First-principles data

DFT-PBEsol gives pyrite-type RuS2 [Pa-3] a cell volume per atom of 14 Å3/atom. Measurements on it find a volume of 14.72 Å³/atom (diffraction).
hybrid DFT (HSE06) predicts that monoclinic AgTl3Te2 [P2_1/c] has a computed largest energy gap near the Fermi level of 1.024 eV and a computed highest occupied to lowest unoccupied eigenvalue gap of 1.024 eV.
hybrid DFT (HSE06) predicts that a rhombohedral Cd4S3Te(11-20) slab [R3m] (8.5 Å thick film) has a computed energy gap of 2.2 eV.
DFT-PBEsol gives tetragonal ZrVGe [I4/mmm] a N(E) within ~0.2 eV of E_F of 0.568 states/eV per atom.
DFT-PBEsol gives an orthorhombic TaV5W6(001) slab [Immm] (13.0 Å thick film) a specific surface energy of 3.3 J/m^2.
r²SCAN+SOC predicts that Ti3Ta2NbRu6 [I4mm] has a N(E) within ~0.4 eV of E_F of 1.024 states/eV per atom.
DFT-PBEsol predicts that the (100) surface of SrZn2Al2 [I4/mmm] (8.4 Å film) has an electron work function of 3.7 eV.
hybrid DFT (HSE06) gives Ag substituting for Pb (site 2 of 3) in Pb3TiO5 [P21] (16.7% Ag) a computed largest energy gap near the Fermi level of 1.445 eV, a computed highest occupied to lowest unoccupied eigenvalue gap of 1.445 eV, a total spin magnetic moment of the cell of 1 μ_B and a maximum site-projected spin moment of 0.493 μ_B.